At the HSE06 level, rhombohedral TlZnAs3O6 (space group R3) shows an E_form of -1.15 eV per atom.
At the optB88-vdW level, orthorhombic BaO2 (space group Immm) shows a volume per atom of 19.0 A^3/atom. Measurements on BaO2 (I4/mmm) find a volume of 16.33 Å³/atom (diffraction).
According to evGW0@PBEsol, orthorhombic Hf2BiNaO6 (space group Imm2) (+2% uniaxial deformation along [001]) has a calculated lowest direct band-gap energy E_dir of 4.858 eV.
According to PBEsol+D3, orthorhombic ZnCd3Te3S (space group Pmm2) (+2% uniaxial deformation along [001]) has a calculated E_gap of 0.45 eV.
At the r²SCAN level, In3AlSb2As2 (space group Pmm2) (remark: doubtful: the gap is so narrow that the bands may be inverted) shows an effective mass of electrons of 0.03 mₑ.
At the RPA@PBEsol level, cubic Cu3Hf (space group Pm-3m) (remark: doubtful: it includes the strain energy of another functional's geometry) shows an E_form of 0.14 eV per atom.
At the GGA-PBEsol level, hexagonal Sn2Al3RhTi3 (space group P-62m) shows a volume per atom of 17.4 A^3/atom.
According to GGA-PBEsol, Ga5N4As (space group R3m) has an electronic density of states near the Fermi level (within about 0.2 eV) of 0.142 states/eV per atom.